DFT results

| Compound | Space group | Case | Functional | Volume [Å³ per atom] | lab value |
|---|---|---|---|---|---|
| Pt2In3 | P-3m1 | - | PET-OMAD-S (machine-learned potential) | 19.8 | - |
| Mo2Ta | I4/mmm | - | r²SCAN | 16.3 | - |
| Al2GaN3 | P3m1 | - | PBE | 11.0 | - |
| zinc-blende GaAs | F-43m | - | r²SCAN | 22.8 | volume 22.59 Å³/atom (diffraction) |
| PtCu2Ni | F-43m | - | PBEsol | 12.2 | - |
| α-Ti | P63/mmc | -1.6% biaxial strain in the (0001) plane | r²SCAN | 17.0 | unstrained Ti (P63/mmc): volume 17.64 Å³/atom (diffraction) |
| cubic strontium difluoride | Fm-3m | - | PBEsol+D3 | 15.9 | volume 15.54 Å³/atom (diffraction) |
| NiAs-type PtSb | - | - | LAK | 21.9 | volume 20.10 Å³/atom (diffraction) |
| carborundum (SiC) | P3m1 | under biaxial strain of +0.75% in the (0001) plane | PBE+D3(BJ) | 10.8 | unstrained SiC (51-layer polytype, R3m): volume 10.34 Å³/atom (diffraction) |
| rutile tin(IV) oxide | P42/mnm | under biaxial strain of +1.5% in the (001) plane | rigid-ion Morse (force field) | 12.2 | unstrained SnO2 (P42/mnm): volume 11.91 Å³/atom (diffraction) |
| Ba3SrTe4 | Pm-3m | - | PET-OMAD-S (machine-learned potential) | 40.5 | - |
| LaB6 | Pm-3m | - | PET-OMat-S (machine-learned potential) | 10.2 | volume 10.26 Å³/atom (diffraction) |
| HfSiC2 | P3m1 | at 4 GPa | AM05 | 12.7 | - |
| Cs3RbBr4 | Pm-3m | - | PBEsol | 45.1 | - |
| wurtzite gallium mononitride | P63mc | - | PBEsol | 11.4 | volume 11.52 Å³/atom (diffraction) |
| Mg7Li | P-6m2 | - | PBEsol | 22.0 | - |